Computed values

Formula; Space group; Case; Theory; Remark; Maximum zone-center phonon frequency (no LO-TO splitting) [cm-1]; observed
YBrCl₂; P1; -; DFT-LDA; without LO-TO splitting; 280; -
RbBaSbCl6; P312; -; r2SCAN meta-GGA; without LO-TO splitting; 241; -
antifluorite Be₂Si; -; -; vdW-DF2; without LO-TO splitting; 397; -
Cd₄MgTe₅; R3m; -; PET-MAD-S 1.6 (machine-learned potential); without LO-TO splitting; 271; -
RhPS; P213; -; DFT (PBEsol); without LO-TO splitting; 458; -
Ga2Al2N3Sb; Cmm2; -; HSE06 hybrid DFT; without LO-TO splitting; 541; -
Ga₂In₂As₃Sb; P3m1; at 2 GPa; r2SCAN meta-GGA; without LO-TO splitting; 259; -
GaZn₂Sc₃; P3̄m1; -; HSE06 hybrid DFT; without LO-TO splitting; 235; -
Ba₃BN₃; P4/mmm; -; PET-MAD-S 1.6 (machine-learned potential); without LO-TO splitting; 1653; -
VPd; Pmma; -; r2SCAN meta-GGA; without LO-TO splitting; 236; -
ReB2-type RuB2; P63/mmc; +1% uniaxial strain along [0001]; DFT (PBEsol); without LO-TO splitting; 688; -
GeSbAs₂; Cm; -; DFT (PBEsol); without LO-TO splitting; 204; -
NbPdPt; I4mm; -; r2SCAN meta-GGA; "doubtful: differences from other cells or methods may come from unequal k-meshes, smearings or other settings; without LO-TO splitting"; 200; -
Nb₈TiHf; Cmmm; +4.5% biaxial strain in the (010) plane; PET-MAD-S 1.6 (machine-learned potential); without LO-TO splitting; 217; -
IBrCl₂; P1̄; at 8 GPa; DFT-LDA; without LO-TO splitting; 314; -
RuTi₃; Immm; -; HSE06 hybrid DFT; without LO-TO splitting; 288; -
VNb₅C₆; P3̄m1; -; PET-OMat-S (machine-learned potential); without LO-TO splitting; 632; -
YSi₂; P6/mmm; +1.2% uniaxial strain along [1-100]; r2SCAN meta-GGA; without LO-TO splitting; 426; -
Ag₄Si; Im3̄m; -; HSE06 hybrid DFT; without LO-TO splitting; 303; -
AgSO₄; P1̄; -; PET-OMAD-S (machine-learned potential); without LO-TO splitting; 1071; AgSO4 (beta, monoclinic CuSO4-related, P21/c): highest zone-centre phonon = 1184 cm⁻¹ (powder, Raman spectroscopy)
Ga₂La₃; I4/mmm; on the lattice of La3Cd2; DFT (PBEsol); without LO-TO splitting; 111; -
Mo2Cr3Fe; R-3m; -1.5% uniaxial strain along [11-20]; DFT (PBEsol); without LO-TO splitting; 399; -
Cd₅Se₃Te₂; Imm2; -; DFT (PBEsol); without LO-TO splitting; 188; -
Li2H4O2BrI; Pmm2; +1% uniaxial strain along [001], other dimensions held; DFT-LDA; without LO-TO splitting; 3316; -